We ran r2SCAN+rVV10 on titanium disulfide (Pnma) and found that its volume is 19.2 Å³ per atom. In experiments on TiS2 (C2/m), the volume is 39.12 Å³/atom (diffraction).

We ran r²SCAN on Cd2InTaO6 (R3) (no spin) and found that its volume is 12.6 Å³ per atom.

When Sr16Cr7W8SbO48 (P1) is calculated with r2SCAN+U, the volume is 12.4 Å³ per atom.

When Gd$_{16}$O$_{25}$ (R3) is calculated with r²SCAN, the volume is 15.4 Å³ per atom.

When Bi2HgO4 (P21/c) is calculated with r2SCAN+rVV10, the volume is 17.6 Å³ per atom.

We ran r²SCAN on ordered Ga$_{0.5}$Al$_{0.5}$F$_3$ (R$\bar{3}$) and found that its volume is 11.1 Å³ per atom.

We ran r2SCAN+rVV10 on Zn$_6$In$_5$GaAs$_6$Te$_6$ (Pm) and found that its volume is 27.6 Å³ per atom.

When Si2O3 (R-3c) is calculated with r²SCAN, the volume is 15.2 Å³ per atom.

When Mg$_2$HfB$_3$ (P$\bar{3}$m1) is calculated with r²SCAN, the volume is 12.9 Å³ per atom.

We ran r2SCAN+rVV10 on ordered SnTe$_{0.25}$Se$_{1.75}$ (R3m) and found that its volume is 27.6 Å³ per atom.

When Ag$_2$SiTe$_2$Se (Cmc2$_1$) is calculated with HSE06+D3, the volume is 26.9 Å³ per atom.

We ran r2SCANh on Ag8PbMg16CdGa6S32 (P-42m) and found that its volume is 22.5 Å³ per atom.

We ran r²SCAN on Pb7HgCr8O32 (P1) and found that its volume is 14.6 Å³ per atom.

We ran r²SCAN on Zr$_{10}$Rh$_9$Bi$_{10}$ (C222) and found that its volume is 22.4 Å³ per atom.

We ran HSE06 on KLi$_2$P (Pmmn) and found that its volume is 21.6 Å³ per atom.

We ran r²SCAN on ZrVCu4 (F-43m) and found that its volume is 14.0 Å³ per atom.

We ran r2SCAN+rVV10 on Mn$_2$TaSe$_6$ (C2/m) and found that its volume is 21.9 Å³ per atom.

When Ba$_5$Ge$_2$Te$_2$ (Cmce) is calculated with r²SCAN, the volume is 38.9 Å³ per atom.

We ran r²SCAN on Sr$_3$Zn$_2$Sn$_2$ (Immm) and found that its volume is 31.0 Å³ per atom.

When Ca$_4$TiN$_4$ (P$\bar{1}$) is calculated with r²SCAN, the volume is 15.7 Å³ per atom. Measurements on Ca4TiN4 (P-1) find a volume of 15.77 Å³/atom (diffraction).

We ran HSE06+D3 on TlBi$_4$In$_7$S$_{18}$ (Pm) and found that its volume is 22.6 Å³ per atom.

When KNa2LaPd6B2 (R-3m) is calculated with r²SCAN, the volume is 22.5 Å³ per atom.

When Y$_5$TaN$_6$ (P6$_3$/mmc) is calculated with r²SCAN, the volume is 13.7 Å³ per atom.

We ran r²SCAN on TbPdTl (P$\bar{6}$2m) and found that its volume is 22.1 Å³ per atom. Experiment gives it a volume of 21.80 Å³/atom (diffraction).